Computed values

Sn₃P₂Se₆ (No. 147) was studied in r²SCAN+rVV10, where its reflectivity for light of wavelength 450 nm equals 40 %, its reflectivity for light of wavelength 550 nm equals 40 %, its reflectivity for light of wavelength 633 nm equals 38 % and its reflectivity for light of wavelength 650 nm equals 38 %.

PuOsB₄ (No. 55) was studied in DFT-r2SCAN, where its modulus of the Pu atomic spin moment with SO coupling equals 4.05 μ_B.

TaTe2Br2 (C2/m) was studied in r²SCAN+rVV10, where its D(EF) with spin-orbit interaction equals 0.10 per eV per atom.

KH₂PO₄ (No. 122) was studied in DFT-HSE06, where its computed Eg^dir equals 7.61 eV and its computed band gap with SOC equals 7.59 eV. In the lab, KH2PO4 (I-42d) shows a band gap of 7.6 eV (tetragonal paraelectric) and an optical gap of 7.0 eV (approximate one-photon absorption edge).

YMg3Pt (P21/m) was studied in DFT-r2SCAN, where its interband imaginary permittivity ε″ at 0.5 eV equals 92, its interband imaginary permittivity ε″ at 0.75 eV equals 56, its interband imaginary permittivity ε″ at 1 eV equals 43, its interband imaginary permittivity ε″ at 1.25 eV equals 32, its interband imaginary permittivity ε″ at 1.5 eV equals 24 and its interband imaginary permittivity ε″ at 2 eV equals 17.

KRhF4 (P21/c) was studied in DFT-HSE06, where its computed Eg^dir equals 3.15 eV and its computed band gap with SOC equals 3.09 eV.

La2YP3 (I4/mmm) was studied in r²SCAN+rVV10, where its La 5d projected DOS at the Fermi level (states/eV per La atom) equals 0.027, its La 4f projected DOS at the Fermi level (states/eV per La atom) equals 0.010, its Y 4d projected DOS at the Fermi level (states/eV per Y atom) equals 0.020 and its P 3p projected DOS at the Fermi level (states/eV per P atom) equals 0.042.

C19H16ClNO (P-1) was studied in r²SCAN+rVV10, where its energy above the ground-state hull equals 224 meV per atom, its cohesive energy equals 5.13 eV per atom and its density equals 1.43 g/cc.

Within DFT-r2SCAN, Fe₂RuGaC (No. 123) is found to have a magnetic moment per atom of 0.00 μ_B/atom.

Within DFT-r2SCAN, Ca2CoC4 (Ibam) is found to have a magnitude of e²qQ/h at the Co site of 36.6 MHz and a frequency of the uppermost Co NQR line of 7.02 MHz.

Zr₉Ta₄Pt (No. 194) was studied in DFT-r2SCAN, where its real permittivity ε′ at 633 nm equals -5.2 and its imaginary part of the dielectric constant at a wavelength of 633 nm equals 21.

Ga₂AlTe₃ (No. 12) was studied in r²SCAN+rVV10, where its hole density-of-states effective mass equals 1.1 mₑ, its hole effective density of states (Nv) at room temperature equals 2.7e+19 per cm³ and its ΔE(VB1–VB2) equals 0.13 eV.

EuReH₉ (No. 194) was studied in r²SCAN shifted to the HSE06 gap, where its computed optical absorption onset relative to Eg equals 0.03 eV, its lowest photon energy with direct absorption coefficient α_dir ≥ 10 μm⁻¹ equals 2.79 eV, its direct absorption coefficient at 589 nm equals 0.00 per μm and its ideal solar cell efficiency η (thickness L = 0.5 μm, direct absorption) equals 12.7 %.

La₃Pt₄Au₂ (No. 12) was studied in DFT-r2SCAN, where its shortest Pt–Pt distance equals 2.66 Å, its shortest Pt–Au distance equals 2.70 Å and its shortest La–Pt distance equals 3.09 Å.

Sr₂Pd₃Zn₅ (No. 72) was studied in DFT-r2SCAN, where its occupation n_4d per Pd atom equals 9.7, its Pd 4d-band center vs. EF (occupied states) equals -3.03 eV, its occupation n_3d per Zn atom equals 10 and its Zn 3d-band center vs. EF (occupied states) equals -7.38 eV.

NpHICl (No. 160) was studied in r²SCAN+rVV10, where its energy above the ground-state hull equals 2 meV per atom, its cohesive energy equals 4.06 eV per atom, its density equals 6.75 g/cc and its formation energy per atom including spin-orbit coupling equals -1.496 eV per atom.